Simulation summary

With LDA, we obtain for MoCo in Pm-3m (remark: doubtful: it includes the strain energy of another functional's geometry) a ΔHf of 0.33 eV per atom.

With LDA, we obtain for ScCuI3Br in Cm a ΔHf of -1.31 eV per atom.

Calculations on MoZrHf2N4 in P4mm (2 GPa) with r²SCAN yield a relative change in volume ΔV/V0 of -0.754 %.

With GGA-PBEsol, we obtain for a sheet of MnBiSbTe4 a VBM depth below vacuum of 4.47 eV.

As measured, unstrained Li3N (P6/mmm) has a static permittivity of 10.5 (in the basal plane, infrared reflectivity). Calculations on α-Li3N ((10-10) in-plane biaxial strain of -1.5%) with GGA-PBEsol yield a total (electronic + ionic) dielectric constant of 11.1.

Calculations on Mn2FeCuO6 in R3 with GGA-PBEsol yield a net magnetic moment μ of 0.10 Bohr magnetons per atom.

Experimentally, Ni (Fm-3m) has a saturation moment per atom of 0.605 μB. With PW91, we obtain for Ni in Fm-3m a net magnetic moment μ of 0.62 Bohr magnetons per atom.

Calculations on PbGe2C in P3m1 (2 GPa) with SCAN yield a D(E) averaged from about 0.2 eV below to about 0.2 eV above EF of 0.439 states/eV per atom and a mean magnitude of the group velocity on the Fermi surface of 7.598 10⁵ m/s.

Calculations on GaB4N3P2 in R3m ((0001) in-plane biaxial strain of +2%) with GGA-PBEsol yield an average volume per atom of 9.6 A^3/atom.

With LAK, we obtain for a free-standing 2D crystal of HfSe2 an average electron effective mass of 0.40 m₀.

Calculations on Ni2NBr in P-4m2 with LDA yield a calculated energy band gap of 0.00 eV.

In the lab, unstrained ZnO (P63mc) shows a volume of 11.90 Å³/atom (293 K, diffraction). Calculations on wurtzite ZnO (+1% strain applied along the [0001] axis) with PET-OMAD-S (machine-learned potential) yield an average volume per atom of 11.8 A^3/atom.

With EAM (force field), we obtain for Cu2Co in C2/m a bulk elastic modulus of 127 GPa.

Calculations on rock-salt InSb (-0.5% strain applied along the [111] axis) with GGA-PBEsol yield a lowest zone-center optical phonon frequency (negative if imaginary) of 108.9 cm^-1.

With revPBE, we obtain for MnFeF4 in Cmmm a ΔHf of -2.26 eV per atom.

With GGA-PBEsol, we obtain for SnCdSe2 in P4/mmm (+2.4% uniaxial strain along [001]) (remark: doubtful) a mean magnitude of the group velocity on the Fermi surface of 6.628 10⁵ m/s.